First-principles data

With HSE06, we obtain for Ba2RhVO6 [Fm-3m] (on the lattice of Ba2RhTaO6) a theoretical band-gap energy of 1.54 eV.
With PBEsol, we obtain for wurtzite MgTe a lowest ω_opt(Γ) (< 0 if imaginary) of 36.35 1/cm, a lattice thermal conductivity at room temperature, averaged over x, y and z of 8.310 W m-1 K-1, a phonon thermal conductivity perpendicular to the c-axis at room temperature of 7.858 W m-1 K-1 and an isotopically pure lattice thermal conductivity κ_pure at room temperature, averaged over x, y and z of 8.541 W m-1 K-1.
With HSE06, we obtain for Sr₄SbTe₂Cl [I4/mmm, tetragonal] ((100) biaxial strain, ε = -1.2%) a theoretical band-gap energy of 1.67 eV.
Calculations on Cd₂Zn₄TeSSe₄ [P1, triclinic] with PET-OMAD-S (machine-learned potential) yield a polycrystalline shear modulus in the Voigt-Reuss-Hill approximation of 22.57 GPa, a Young's modulus E in the Hill approximation of 59.86 GPa, a highest zone-center phonon frequency of the computed cell of 286.1 1/cm, a polycrystalline Poisson's ratio ν (Hill average) of 0.326, a longitudinal acoustic velocity (polycrystalline average) of 4.006 km s⁻¹ and a transverse sound velocity vt of the polycrystalline aggregate of 2.037 km s⁻¹.
With r2SCAN+D3(BJ), we obtain for TlNbO₄ (thallium niobium oxide) [P2/c, monoclinic] an electron effective mass of 0.88 m_0.
Calculations on PdAl₄Si (palladium aluminum silicide) [I4₁/amd, tetragonal] with PBEsol yield a resistivity ρ at 300 K of 22.7 micro-ohm cm.
With r2SCAN, we obtain for CdZn₄SSe₄ [R3m, rhombohedral] an electron effective mass of 0.13 m_0.
With r2SCAN, we obtain for intermetallic RhIn₂ [P4/mmm, tetragonal] a lowest ω_opt(Γ) (< 0 if imaginary) of 83.06 1/cm.
With LDA, we obtain for intermetallic FeCd₂ [Cmcm, orthorhombic] a density of electronic states g(E) within roughly 0.2 eV on either side of the Fermi level of 0.595 states/eV per atom, a spin polarization near EF of -45.13 % and a largest local magnetic moment (spin contribution) of 2.482 μ_B.
With r2SCAN, we obtain for AgIn2BiI6 [R3] an electron effective mass of 0.41 m_0.
Calculations on intermetallic Y₂ZnIn₃ [Cm, monoclinic] with PBEsol yield a theoretical band-gap energy of 0.00 eV.
Calculations on InSnI₂Br [Cm, monoclinic] with LDA (remark: doubtful: it relaxed to a cell whose proportions differ from the given one's by over 8%) yield an electron effective mass of 0.54 m_0.
Calculations on Rb2ZrClI2Br3 [Fmm2] with r2SCAN+rVV10+SOC yield a mean atomic volume of 35.6 Å³/atom.
Calculations on orthorhombic GdScO₃ with HISS (remark: without LO-TO splitting) yield a highest phonon wavenumber at q = 0 (without LO–TO splitting) of 689 1/cm. Measurements on GdScO3 (Pnma) find a highest zone-centre phonon of 669 cm⁻¹ (single crystal, polarized Raman scattering at room temperature).
Calculations on Li₂TiF₆ (lithium titanium fluoride) [P3̄1m, trigonal] with r2SCAN yield a density of 3.227 g/cm^3, an average nearest-neighbor distance of 1.908 angstrom, a lattice parameter a of 4.856 angstrom, a c of 4.429 angstrom and an average distance from the Li site to its 6 nearest neighbors of 2.009 angstrom. When Li2TiF6 (P-31m) is measured, a = 4.88, c = 4.55 Å (Li2ZrF6 type, high-pressure phase).
With PBEsol, we obtain for intermetallic RuNi₂AgAl₄ [P4/mmm, tetragonal] a resistivity ρ at 300 K of 16.0 micro-ohm cm.